We ran mTASK on Cs3MnO4 (I-42m, tetragonal) and found that its maximum spin magnetic moment on a single atom is 1.999 μB.
When Ta2FeCu (P4/mmm, tetragonal) is calculated with r²SCAN-L, the atomic volume is 14.8 Å^3/atom.
We ran r²SCAN+D3(BJ) on SiSe2 (Pa-3) and found that its atomic volume is 19.1 Å^3/atom. In the lab, SiSe2 (Ibam) shows a volume of 28.25 Å³/atom (diffraction).
When corundum-type In2O3 (+1.5% shear deformation between [0001] and [1-100]) is calculated with DFT (PBEsol) (remark: doubtful), the directionally averaged hole effective mass (harmonic mean) is 1.591 m₀.
We ran r2SCAN meta-GGA on Ti4Ni4GeSi3 (Pm, monoclinic) and found that its electronic density of states near the Fermi level (within about 0.4 eV) is 0.471 states/eV per atom.
When Rh2AuGe (Fm-3m, cubic) (lattice fixed to that of Rh2CuGe) is calculated with DFT-LDA, the electronic density of states near the Fermi level (within about 0.2 eV) is 0.501 states/eV per atom and the mean carrier speed at the Fermi energy is 4.205 10⁵ m/s.
We ran rVV10 on fluorite-type NpH2 (+0.8% equibiaxial strain in (001)) (remark: not the ground state) and found that its atomic volume is 12.4 Å^3/atom.
We ran MACE-MPA-0 (machine-learned potential) on KPbBr3 (Pnma, orthorhombic) (remark: doubtful: it relaxed to a cell whose proportions differ from the given one's by over 8%) and found that its atomic volume is 36.3 Å^3/atom.
When vacancy-ordered double perovskite Cs2TeCl6 is calculated with r2SCAN meta-GGA, the theoretical smallest valence-to-conduction band gap at the same k-point is 3.081 eV.
We ran DFT (PBEsol) on UPt4Sn (F-43m) (remark: doubtful) and found that its net magnetic moment μ is 0.34 μB per atom.
We ran CAM-B3LYP on chalcopyrite MgSiAs2 (I-42d) (+0.75% shear strain between [100] and [001]) and found that its theoretical bandgap energy is 4.47 eV. In experiments on unstrained MgSiAs2 (I-42d), the optical gap is 1.83 eV (at an unstated temperature).
When Pd2Al3 (P6_3/mmc, hexagonal) is calculated with PET-OMat-S (machine-learned potential), the formation energy is -0.57 eV/atom.
When Hf2Mo2TiO10 (R3m) is calculated with r2SCAN meta-GGA, the directionally averaged hole effective mass (harmonic mean) is 1.692 m₀.
We ran PET-MAD-S 1.6+D3(BJ) (machine-learned potential) on C2Cl2FNS (P2_12_12_1, orthorhombic) and found that its atomic volume is 19.9 Å^3/atom. Experimentally, C2Cl2FNS (P212121) has a volume of 20.56 Å³/atom (193 K, diffraction).
When thortveitite-type Mg2As2O7 (C2/m) is calculated with r2SCAN meta-GGA, the crystallographic density Dx is 3.971 g/cc, the average nearest-neighbour interatomic distance is 1.752 Å, the length of lattice vector a is 6.530 Å, the cell parameter along the b axis is 8.537 Å, the c is 4.783 Å and the β (conventional cell) is 103.2 deg. Experiment gives it a density of 4.004 g/cm³ (thortveitite type, X-ray density) and a = 6.567, b = 8.524, c = 4.739 Å (X-ray diffraction, on the paper's own axes).
We ran GW (G₀W₀@r²SCAN) on Ga2F3 (C2/m, monoclinic) and found that its theoretical smallest valence-to-conduction band gap at the same k-point is 4.511 eV and its median energy of optical transitions is 7.575 eV.
When WTi2SiC4 (P3m1, trigonal) is calculated with PET-OMat-S (machine-learned potential), the formation energy is 0.04 eV/atom.
We ran r2SCAN meta-GGA on ordered Zn0.75Hg0.25Se (Fmm2, orthorhombic) (Aem2 ordered phase) and found that its atomic volume is 24.3 Å^3/atom.
We ran MACE-MPA-0+D3(BJ) (machine-learned potential) on AuBiO2 (P21/m) and found that its K0 is 62 GPa.
When Al5BP6 (C2/m, monoclinic) is calculated with SevenNet-0 (machine-learned potential) (remark: without LO-TO splitting), the highest phonon wavenumber at q = 0 (without LO–TO splitting) is 387 cm⁻¹.
When C6H6Se4 (P21) (at 0.5 GPa) is calculated with MS0, the theoretical bandgap energy is 1.16 eV.
When Pb2CoWO6 (C2/m, monoclinic) is calculated with PBEsol+DMFT, the theoretical bandgap energy is 1.91 eV.
We ran DFT-LDA on MgCdHg2Se4 (P3m1) (-3% biaxial strain in the (0001) plane) and found that its E_strain is 13.49 meV atom⁻¹ and its mean biaxial stress (tension positive) is -2.600 GPa.
When VPtTe4 (P2/m, monoclinic) (lattice fixed to that of TaPtTe4) is calculated with r²SCAN+rVV10, the electronic density of states near the Fermi level (within about 0.2 eV) is 0.455 states/eV per atom, the spin polarization ratio near the Fermi energy is 24.69 % and the maximum spin magnetic moment on a single atom is 1.875 μB.
When LiAgIn2Se4 (Aem2, orthorhombic) is calculated with DFT (PBEsol), the energy relative to the ordered I-4 structure is 35.93 meV atom⁻¹.
When CsHgInF6 (P312) is calculated with SCAN0, the theoretical bandgap energy is 6.04 eV.
When Y3AsS3 (Cm, monoclinic) (lattice fixed to that of In3AsS3) is calculated with evGW0@r²SCAN, the theoretical smallest valence-to-conduction band gap at the same k-point is 2.805 eV and the median energy of optical transitions is 6.259 eV.
When Ca2PbCl6 (P-31m) is calculated with PET-OMat-S+D3(BJ) (machine-learned potential), the C44 is 5.59 GPa and the ν (Hill average) is 0.280.
When Zr2PtIr3Si4 (P-4m2, tetragonal) is calculated with vdW-DF2, the electronic density of states near the Fermi level (within about 0.2 eV) is 0.461 states/eV per atom.
We ran rVV10 on C6H6N2O2 (Pna21) (at 2 GPa) (remark: without LO-TO splitting) and found that its highest phonon wavenumber at q = 0 (without LO–TO splitting) is 3344 cm⁻¹.
We ran DFT (PBEsol) on AgAlS2 (Pna2_1, orthorhombic) (-1.5% uniaxial deformation along [001]) and found that its electron effective mass m* is 0.21 m₀.
We ran r²SCAN+rVV10 on WOBr2I2 (P-1) (P-1 order with 57% unlike pairs) and found that its atomic volume is 28.9 Å^3/atom.